Calculated properties

ReNi7 in P-6m2 by MS-B86bl → atomic volume 11 Å³ per atom
Ba2RhPdSn4 in Amm2, +1.5% biaxial strain in the (100) plane by SevenNet-0 (machine-learned potential) → atomic volume 28 Å³ per atom
NaCaLuH6 in P-6, +0.8% biaxial strain in the (11-20) plane by r²SCAN → atomic volume 11 Å³ per atom
SO2 in Aea2, +0.8% uniaxial strain along [100] by PET-OMat-S+D3(BJ) (machine-learned potential) → atomic volume 18 Å³ per atom [measured: unstrained SO2 (Aea2): volume 18.45 Å³/atom (143 K, diffraction)]
Zr6CN5 in C2/m by PBEsol → atomic volume 12 Å³ per atom
Sc3Hf2TaIr6 in Cmmm by r²SCAN → atomic volume 17 Å³ per atom
monoclinic C₄H₄N₈ in P2₁/c, pressure: 1 GPa by rVV10 → atomic volume 10 Å³ per atom [measured: C4H4N8 (P21/c) at ambient pressure: volume 10.52 Å³/atom (293 K, diffraction)]
tetragonal Fe1 Sc5 Te4 in I4/m, pressure: 0.5 GPa by PET-OMat-S (machine-learned potential) → atomic volume 24 Å³ per atom
L10-ordered PtFe by SevenNet-0 (machine-learned potential) (remark: not the ground state) → atomic volume 14 Å³ per atom [measured: volume 13.70 Å³/atom (diffraction)]
tetragonal Cl4 F1 In2 Ti1 in P4/mmm by r²SCAN → atomic volume 27 Å³ per atom
PF3 in Ama2 by rev-vdW-DF2 → atomic volume 17 Å³ per atom
L12 Pd₃Sn, -3% (001) biaxial strain by HSE06 → atomic volume 16 Å³ per atom [measured: unstrained Pd3Sn (Pm-3m): volume 15.71 Å³/atom (diffraction)]
6H-ZnS in P6₃mc, +3% uniaxial deformation along [112̄0] by Stillinger-Weber (force field) → atomic volume 20 Å³ per atom [measured: unstrained ZnS (4-layer polytype, P63mc): volume 19.81 Å³/atom (diffraction)]
tetragonal Fe1 Si5 in I4/mcm, -1% (001) biaxial strain by r²SCAN+rVV10 → atomic volume 13 Å³ per atom
orthorhombic Al1 Cu1 Se2 in Pmm2 by PET-OMAD-S (machine-learned potential) → atomic volume 21 Å³ per atom [measured: Al1 Cu1 Se2 (I-42d): volume 21.54 Å³/atom (diffraction)]
monoclinic As1 Ba2 Bi2 Ca2 P1 Zn2 in Cm, pressure: 4.5 GPa by HSE06 → atomic volume 27 Å³ per atom
monoclinic Co4 Nb3 P4 Ta1 in Pm, pressure: 3 GPa by PBEsol → atomic volume 12 Å³ per atom
hexagonal Hg1 Te1 in P6₃/mmc, pressure: 4 GPa by r²SCAN → atomic volume 32 Å³ per atom [measured: Hg1 Te1 (F-43m) at ambient pressure: volume 33.70 Å³/atom (diffraction)]
monoclinic Bi1 Sb3 Te6 in C2 by PET-OMat-S (machine-learned potential) → atomic volume 34 Å³ per atom
rhombohedral Ir1 Ni3 Si5 Zr3 in R3m by MACE-MPA-0 (machine-learned potential) → atomic volume 16 Å³ per atom
elpasolite Cs₂NaYbCl₆ by SevenNet-0 (machine-learned potential) → atomic volume 33 Å³ per atom
orthorhombic ordered MnGa₀.₂₅Al₀.₇₅ in Pmmm, AFM stacking of FM (010) layers by r²SCAN → atomic volume 14 Å³ per atom
PbCdS2 in I-42d by PBEsol → atomic volume 26 Å³ per atom
orthorhombic C3 Ta1 Ti3 in Cmcm by MACE-MPA-0 (machine-learned potential) → atomic volume 12 Å³ per atom